Simulation summary

Q: What does PET-OMat-S (machine-learned potential) give for Ag2NiSn (Fm-3m)?
A: The mean atomic volume is 17 Å³/atom.

Q: What does AM05+SOC give for CsCl-type MnHg (Pm3̄m, #221)?
A: The computed bandgap is 0.0 eV.
Experiment gives it a band gap of 0 eV (metallic, no gap).

Task: estimate the DFT-PBE result for cobalt(II) selenide (CoSe) (P6₃/mmc, #194).
Answer: D(E) averaged from about 0.2 eV below to about 0.2 eV above EF 1.000 states/eV per atom and mean carrier speed at the Fermi energy 3.368 10⁵ m/s

Task: estimate the DFT-PBEsol result for ordered AlSb₀.₅P₀.₅ (R3m, #160).
Answer: mean atomic volume 25 Å³/atom

Q: What does DFT (LDA) give for TlCuMnN₂ (P4̄m2, #115) (remark: doubtful)?
A: The mean atomic volume is 15 Å³/atom.

Q: What does DFT (LDA) give for LaScNb₂O₈ (C2, #5)?
A: The ρ is 5.820 g/cm³, the average distance from each atom to its closest neighbor is 1.947 angstrom, the lattice parameter along the a axis is 6.909 angstrom, the cell length b is 10.79 angstrom, the unit-cell edge length c is 5.009 angstrom and the conventional unit-cell parameter β is 130.5 degrees.

Q: What does DFT (r2SCAN) give for TaReS₂Te₂ (Imm2, #44)?
A: The mean atomic volume is 23 Å³/atom.

Task: estimate the SevenNet-0 (machine-learned potential) result for GaInO3 (R-3c).
Answer: ΔHf -1.6 eV/atom

Task: estimate the GFN1-xTB (tight binding) result for AlGa₅P₆ (Cm, #8).
Answer: mean atomic volume 22 Å³/atom

Q: What does PBE+D3(BJ) give for 2H-tungsten diselenide (P6₃/mmc, #194) (biaxially strained by -1% in the (0001) plane)?
A: The E_strain is 3.169 meV per atom and the mean biaxial stress (tension positive) is -2.443 GPa.

Q: What does SevenNet-0 (machine-learned potential) give for ordered Hg₀.₂₅Zn₀.₇₅O (P3m1, #156)?
A: The B0 is 114 GPa.

Task: estimate the DFT (LDA) result for AuAg₂In₃ (Amm2, #38).
Answer: ΔHf 0.0 eV/atom

Q: What does DFT (LDA) give for CuTi₄AlSe₈ (F4̄3m, #216)?
A: The magnetic moment is 0.1 Bohr magnetons per atom.

Task: estimate the PBE+U result for Mn₂TeSe₂O₈ (C2/c, #15).
Answer: maximum local spin moment 4.620 Bohr magnetons

Q: What does DFT-PBEsol give for Zn4S2SeTe (P3m1) (+3% uniaxial strain along [0001])?
A: The lattice parameter along the a axis is 3.928 angstrom, the unit-cell edge length c is 13.39 angstrom, the ρ is 4.940 g/cm³, the average distance from each atom to its closest neighbor is 2.408 angstrom, the shortest Zn nearest-neighbour distance is 2.354 angstrom and the longest Zn bond length in the first coordination shell is 2.661 angstrom.

Task: estimate the DFT (r2SCAN) result for Hf₄Cr₂BN (P3̄m1, #164) (remark: doubtful: it includes the strain energy of another functional's geometry).
Answer: ΔHf -0.4 eV/atom

Task: estimate the HSE06@PBE result for ordered GeS₀.₅Se₀.₅ (Pm, #6) (biaxially strained by +2% in the (001) plane).
Answer: computed bandgap 1.7 eV
When unstrained GeS0.5Se0.5 (alloy, Pnma) is measured, the band gap is 1.28 eV (optical absorption).

Task: estimate the DFT-PBE result for ZrTi₂Mo₂N₅ (C2/m, #12) (biaxially strained by -2% in the (001) plane).
Answer: lattice parameter along the a axis 9.615 angstrom, cell length b 4.233 angstrom, unit-cell edge length c 6.852 angstrom, ρ 7.331 g/cm³, average distance from each atom to its closest neighbor 2.076 angstrom and shortest Mo nearest-neighbour distance 2.076 angstrom

Task: estimate the PW91 result for NaCl-type lutetium monosulfide.
Answer: computed bandgap 0.0 eV

Q: What does DFT-PBE give for an atomically thin sheet of GeSc₂Se₂Te₂ (remark: doubtful)?
A: The IP is 5.7 eV.

Task: estimate the HSE06@PBE result for LiInBr2I2 (P2/m) (+2% biaxial strain in the (100) plane).
Answer: computed bandgap 2.3 eV

Task: estimate the DFT-PBEsol result for ordered Cd₀.₅Zn₀.₅O (R3m, #160) (biaxially strained by -1% in the (0001) plane).
Answer: computed bandgap 0.0 eV

Q: What does DFT-PBE give for Hf6NiSb2 (P-62m) (-1% biaxial strain in the (0001) plane)?
A: The D(E) averaged from about 0.2 eV below to about 0.2 eV above EF is 0.610 states/eV per atom.

Q: What does DFT-PBEsol give for a sheet of BiIn2SbTe6 (+2% uniaxial strain along a shortest lattice vector, other dimensions held) (remark: doubtful)?
A: The IP is 5.3 eV.